DFT results

Formula	Space group	System	measured	Method	Remark	Result
Ba3CaMg4Bi8	I4mm	-	-	SevenNet-0 (machine-learned potential)	-	bulk modulus B_0 23 GPa
Cs2NaTlF6	Fm-3m	Au_Tl, 1/4 substitution	-	r2SCAN	-	substitutional energy 3.79 eV
silver antimonate	C2/m	neutral V_O (site 2 of 2), relative to the pure elements, supercell of 30 atoms	-	PBEsol	-	E_f 2.89 eV
MoVTe4	P-3m1	neutral Te vacancy (site 4 of 4), 36-atom cell	-	HSE06	-	calculated maximum bandgap in the neighbourhood of the Fermi energy 0.273 eV; calculated highest occupied to lowest unoccupied eigenvalue gap 0.273 eV; net magnetic moment of the simulation cell (spin only) 8 Bohr magnetons; largest on-site spin moment 1.509 Bohr magnetons
Li4Sr2AsPH2	Amm2	-	-	PET-OMAD-S (machine-learned potential)	-	ΔE_f -0.78 eV per atom
Mg7ReP4N12	P1	far pair	-	PBEsol0	doubtful: it includes the strain energy of another functional's geometry	defect–defect interaction energy (negative if attractive) 0.006 eV
TaRu	Cmmm	-	-	r2SCAN	-	density of states within about 0.2 eV of the Fermi energy 0.796 states/eV per atom; mean carrier speed at the Fermi energy 4.694 10⁵ m/s
Sc3Rh	Pnma	(010)-oriented surface, film thickness 12.6 Å	bulk Sc3Rh (phase not stated): band gap = 0 eV (a metal, no gap)	HSE12s	-	calculated E_gap 0.00 eV
SnSi6C	Cm	(010)-oriented surface, film thickness 9.1 Å	-	r2SCAN	-	surface energy 1.06 J/m²
GaB2P2Sb	P3m1	-	-	HLE16	-	conduction-band effective mass 0.25 mₑ
ilmenite-type magnesium metagermanate	R-3	In_Mg, 1/8 substitution	undoped MgGeO3 (Pbca): optical gap = 5.68 eV (polycrystal, 295 K, diffuse reflectance)	rSCAN	-	calculated maximum bandgap in the neighbourhood of the Fermi energy 4.011 eV; calculated highest occupied to lowest unoccupied eigenvalue gap 0.000 eV
Sn2Si3C2Ge3	I-4m2	(100)-oriented surface, film thickness 5.6 Å	-	r2SCAN	doubtful: it includes the strain energy of another functional's geometry	surface energy 1.16 J/m²